Computed values

HgCdTe<sub>2</sub> (space group #156), (11-20)-oriented surface, 11.5-Å-thick slab / HSE06 / ionization potential 5.62 eV
AlAg (space group #166), (11-20)-oriented surface, 8.7-Å-thick slab / PET-MAD-S 1.6 (machine-learned potential) / surface formation energy 1.06 J/m2
Bi4S3Se3 (space group Pm), sheet, 1 layer / LDA / ionization potential 5.62 eV
ZnMg<sub>2</sub>O<sub>3</sub> (space group #164), substitutional N impurity at the O site (next to 1 Mg and 4 Zn), doped with 4.17% nitrogen / HSEsol / theoretical largest eigenvalue gap in the neighborhood of the Fermi level 1.668 eV / theoretical HOMO-LUMO gap 1.565 eV / total magnetic moment per cell 1 μB / maximum spin magnetic moment on a single atom 0.490 μB
SnO<sub>2</sub>, substitutional P impurity at the O site in a sheet, doped with 12.5% phosphorus / LDA / total magnetic moment per cell 1 μB / maximum spin magnetic moment on a single atom 0.249 μB
HfSe<sub>2</sub>, 2D slab / PBE / ionization potential 5.57 eV
Ti<sub>5</sub>HfN<sub>6</sub> (space group #10), substitutional W impurity at the Ti site (site 3 of 3), doped with 10% tungsten / LDA / DOS near E<sub>F</sub> (about ±0.4 eV) 0.378 states/eV per atom
molybdomenite (PbSeO<sub>3</sub>) / LDA (remark: doubtful) / directionally averaged hole effective mass (harmonic mean) 1.980 m0
Zn<sub>3</sub>Be<sub>3</sub>Se<sub>3</sub>Te<sub>2</sub>S (space group #157) / PBE / directionally averaged hole effective mass (harmonic mean) 0.389 m0
Al<sub>5</sub>Cu<sub>2</sub>Ag<sub>2</sub>Ni (space group #8), (010)-oriented surface, 4.1-Å-thick slab / r2SCAN / DOS near E<sub>F</sub> (about ±0.2 eV) 0.600 states/eV per atom
PdSeS (space group #29), (100)-oriented surface, 5.8-Å-thick slab / r2SCAN (remark: doubtful: it includes the strain energy of another functional's geometry) / surface formation energy 0.30 J/m2
LaCu2Sn2 (space group P4/nmm), Sb substituting for Sn (5-fold site), 25% Sb / r2SCAN / DOS near E<sub>F</sub> (about ±0.4 eV) 0.284 states/eV per atom
Al5PAs4 (space group R3m), (11-20) surface, 6.0 Å film / PBE / ionization potential 5.39 eV
rutile CrO<sub>2</sub> / PBEsol / atomic volume 9.3 Å^3/atom [measured: volume 9.50 Å³/atom (diffraction)]
NaBiSSe (space group R3m) / HSE06@PBE / theoretical minimum direct energy gap 2.078 eV
W<sub>4</sub>TiHf (space group #216), neutral W-on-Hf antisite, 24-atom supercell, referenced to the pure elements / PET-OMat-S (machine-learned potential) / defect formation enthalpy ΔH<sub>f</sub> 1.54 eV
Z-phase CrNbN, (100)-oriented surface, 4.5-Å-thick slab / RPBE (remark: doubtful) / electron work function 3.57 eV
MgGeO<sub>3</sub> (space group #12), (001)-oriented surface, 11.9-Å-thick slab / PBE / average nearest-neighbour interatomic distance 1.875 Å / z<sub>max</sub> − z<sub>min</sub> of the slab's atomic positions 10.33 Å / shortest interatomic distance 1.810 Å
fcc Pd / PET-OMAD-S (machine-learned potential) / modulus of rigidity (Hill average) 32.33 GPa / E<sub>Hill</sub> 92.17 GPa / C11 219.8 GPa / C12 198.9 GPa / C44 65.59 GPa / ν<sub>VRH</sub> 0.425 [measured: shear modulus 43.6 GPa (fcc, 298 K, annealed), Young's modulus 123 GPa (polycrystal, 293 K), C11 226.2 GPa (280 K), C12 171 GPa (fcc, single crystal), C44 71.7 GPa (single crystal, 300 K, adiabatic), Poisson's ratio 0.393 (polycrystal, 291 K, cast)]
Ta2V (space group Fmmm), (001) surface, 6.6 Å film / MACE-MPA-0 (machine-learned potential) / surface formation energy 2.34 J/m2
Si4GeC3 (space group P-43m) / MACE-MPA-0 (machine-learned potential) / highest Gamma-point phonon wavenumber of the calculated cell 585.8 cm⁻¹ / enthalpy of mixing ΔH<sub>mix</sub> from the F-43m end members SiGe and SiC 354.6 meV atom⁻¹
Rb3Cr2Cl9 (space group P63/mmc), W substituting for Cr, 1 in 4 / PBEsol (remark: doubtful) / total magnetic moment per cell 6 μB
Nb<sub>3</sub>Sb (space group #131), substitutional Ti impurity at the Nb site (site 2 of 2), doped with 8.33% titanium and biaxially strained by -1.6% in the (001) plane / LDA (remark: doubtful) / DOS near E<sub>F</sub> (about ±0.4 eV) 0.686 states/eV per atom
SnGe<sub>2</sub>Se<sub>2</sub>Te (space group #156) / PBE (remark: doubtful) / directionally averaged hole effective mass (harmonic mean) 0.238 m0
CuPtZr<sub>2</sub>, (110) slab, around 9 Å in thickness / PBEsol / length of lattice vector a 4.682 Å / lattice parameter b 6.379 Å / average nearest-neighbour interatomic distance 2.705 Å / height difference Δz between the highest and lowest atoms 7.233 Å
Al<sub>4</sub>P<sub>3</sub>As (space group #6), neutral Al-on-P antisite (site 1 of 3), 32-atom supercell, referenced to the pure elements / MACE-MPA-0 (machine-learned potential) / defect formation enthalpy ΔH<sub>f</sub> 3.04 eV
wurtzite AlN (space group P63mc), (10-10) surface, 10.8 Å film / SCAN / theoretical minimum direct energy gap 3.220 eV [measured: bulk AlN (wurtzite, P63mc): band gap 6.2 eV (298 K)]
FeCl<sub>2</sub> (space group #136), (100)-oriented surface, 14.8-Å-thick slab / PBE (remark: not the ground state) / DOS spin polarization near E<sub>F</sub> -100 % / maximum spin magnetic moment on a single atom 3.442 μB
V<sub>3</sub>Nb<sub>2</sub>TaN<sub>6</sub> (space group #157) / PBEsol / formation energy per atom -0.96 eV/atom
ZrHf<sub>3</sub>O<sub>8</sub> (space group #115), substitutional Ta impurity at the Hf site (site 1 of 2), doped with 8.33% tantalum / PBE / total magnetic moment per cell 0.998 μB / maximum spin magnetic moment on a single atom 0.685 μB
TaP (space group #187), (11-20)-oriented surface, 9.9-Å-thick slab / r2SCAN / electron work function 4.09 eV
rock-salt ZrN, (001)-oriented surface, 6.8-Å-thick slab / WC / electron work function 2.21 eV [measured: ZrN (Fm-3m): work function 3.9 eV]